Simulation summary

Zn2HgF6(10-11) slab (No. 162) | HSE06, with the vacuum from r2SCAN+rVV10 | HSE06 ionisation potential (IP) 9.47 eV | HSE06 electron affinity of the most stable surface 5.39 eV
cubic gallium phosphide(110) slab | HSE06, with the vacuum from r2SCAN+rVV10 | HSE06 ionisation potential (IP) 5.76 eV | depth of the HSE06 conduction band minimum below the vacuum level 3.47 eV [experiment: ionisation energy = 6.01 eV ((110) face), electron affinity = 3.74 eV ((110) face, photoemission ionisation energy less the band gap)]
SrHg2F6 (Immm), (010) surface | HSE06, with the vacuum from r2SCAN | HSE06 ionisation potential (IP) 8.50 eV | depth of the HSE06 conduction band minimum below the vacuum level 4.63 eV
TcBa2LiO6(111) slab (No. 225), against: water | HSE06, with the vacuum from r2SCAN+rVV10 | HSE06 ionisation potential (IP) 5.44 eV | depth of the HSE06 conduction band minimum below the vacuum level 3.15 eV